DFT results

With LDA, we obtain for a two-dimensional crystal of ordered Sn0.5Ge0.5Sb2Te4 an electron affinity (EA) of 4.37 eV. Calculations on cubic CaPb2TeO6 [#225] with PBE (remark: doubtful) yield a hole conductivity effective mass (directional harmonic mean) of 1.878 mₑ. With vdW-DF-C09, we obtain for zinc blende gallium bismide [#216] an average volume per atom of 32.6 Å^3/atom. With r2SCAN, we obtain for tetragonal Cu6FeO4 [#137] a max. atomic spin moment ms of 3.580 Bohr magnetons. Calculations on hcp Cu [P63/mmc] with PBEsol yield an average DOS within approximately ±0.2 eV of the Fermi level of 0.322 states/eV per atom. Calculations on β-trisilicon tetranitride with GFN1-xTB (tight binding) yield an average volume per atom of 11.3 Å^3/atom. As measured, it has a volume of 10.39 Å³/atom (150 K, diffraction). With PBE, we obtain for rhombohedral K4PtPdF12 [#166] a mass per unit volume of 3.733 g/cm^3, a nearest-neighbor distance averaged over all atoms of 2.185 Å, a unit-cell edge length a of 5.996 Å, a cell parameter along the c axis of 29.39 Å and a mean bond length between the K site and its 12 nearest neighbours of 3.003 Å. Calculations on hexagonal V2InC [#194] with PBE yield an average DOS within approximately ±0.2 eV of the Fermi level of 0.669 states/eV per atom. With LDA, we obtain for trigonal Ge2BiScO5 [#156] an average DOS within approximately ±0.2 eV of the Fermi level of 0.249 states/eV per atom. Calculations on manganese aluminium boride MAB phase (no spin) with LDA (remark: doubtful: it includes the strain energy of another functional's geometry) yield a ΔE vs. FM start of -2.50 meV per Mn atom. With PET-MAD-S 1.6 (machine-learned potential), we obtain for rhombohedral SrLi4CTe [#160] a bulk elastic modulus of 33 GPa. Calculations on monoclinic WGeSiS6 [#3] with PBE yield a formation energy per atom of -0.20 eV per atom. Calculations on 2H-carborundum (started as wurtzite) with WC (remark: doubtful: it includes the strain energy of another functional's geometry) yield a relative energy vs. the P63mc polymorph of 3.40 meV per atom. With PBE+U, we obtain for GdNiZn2Al2 [Cmcm] a max. atomic spin moment ms of 6.920 Bohr magnetons. With vdW-DF-C09, we obtain for cubic WRh [#221] a theoretical energy band gap of 0.00 eV. In the lab, WRh (phase not stated) shows a band gap of 0 eV (a metal, no gap). With HSE06, we obtain for CeO2 [I41/amd] a theoretical minimum direct band gap of 3.560 eV. In experiments on CeO2 (fluorite, Fm-3m), the smallest direct gap is 3.37 eV (powder, diffuse reflectance). With GW (G0W0@LDA), we obtain for KLiH2S2 [P-4m2] (at 12 GPa) a theoretical energy band gap of 3.49 eV. With PET-MAD-S 1.6 (machine-learned potential), we obtain for Ga3Al2N2Sb3 [Imm2] an average volume per atom of 20.3 Å^3/atom. With PBE+D3(BJ), we obtain for SiPbN2F2 [Cmmm] (remark: doubtful) an average volume per atom of 12.2 Å^3/atom. Calculations on rutile tin(IV) oxide with PBE yield a Voigt–Reuss–Hill shear modulus of 84.36 GPa, a modulus of elasticity (Hill average) of 217.8 GPa, a C11 of 210.6 GPa, a C12 of 142.1 GPa, a C13 of 129.1 GPa and a C33 of 379.0 GPa. Measurements on it find a shear modulus of 101.8 GPa (rutile), a Young's modulus of 262 GPa (single crystal, Voigt-Reuss-Hill average of ultrasonic elastic constants), a C11 of 261.7 GPa (cassiterite (rutile structure), 298 K), a C12 of 177.2 GPa (cassiterite (rutile structure), 298 K), a C13 of 156 GPa (single crystal, ultrasonic pulse superposition) and a C33 of 449.6 GPa (cassiterite (rutile structure), 298 K). Calculations on CdI2-type hafnium(IV) selenide (+2.25% shear strain between [11-20] and [0001]) with r2SCAN+rVV10 (remark: without LO-TO splitting) yield a highest optical phonon frequency at Γ of 222 1/cm. With PBE, we obtain for a two-dimensional crystal of PbO (plumbous oxide) an electron affinity (EA) of 1.98 eV. With rVV10, we obtain for trigonal ordered MoS0.75Te1.25 [#156] a Voigt–Reuss–Hill shear modulus of 30.11 GPa, a modulus of elasticity (Hill average) of 74.35 GPa, a C11 of 141.5 GPa, a C12 of 35.16 GPa, a C13 of 14.81 GPa and a C33 of 56.35 GPa. With PBE, we obtain for tetragonal Sr2AlBiO6 [#123] an average volume per atom of 13.5 Å^3/atom. Calculations on tetragonal PbSi2N4 [#122] with PBE yield a bulk elastic modulus of 169 GPa. With PBE, we obtain for trigonal Li6Sn5Al [#156] an average DOS within approximately ±0.4 eV of the Fermi level of 0.349 states/eV per atom. With PBEsol+D3(BJ)-ATM, we obtain for 3R-ScCuO2 an average electron effective mass of 0.62 mₑ. Calculations on tetragonal SnZnO2 [#99] with r2SCAN yield a theoretical minimum direct band gap of 1.457 eV. With LDA, we obtain for a sheet of Ga4N3Cl3 (+2% uniaxial strain along a shortest lattice vector) (remark: doubtful) an ionization potential of 6.84 eV. Calculations on trigonal PdNiAg2Sn4 [#164] with r2SCAN (remark: doubtful: it includes the strain energy of another functional's geometry) yield a formation energy per atom of -0.15 eV per atom. With GLLB-SC, we obtain for orthorhombic MgGaAlO4 [#74] a theoretical energy band gap of 6.95 eV. Calculations on cubic CaPt2 [#227] (on the lattice of CaAl2) with LDA yield an average DOS within approximately ±0.2 eV of the Fermi level of 0.738 states/eV per atom.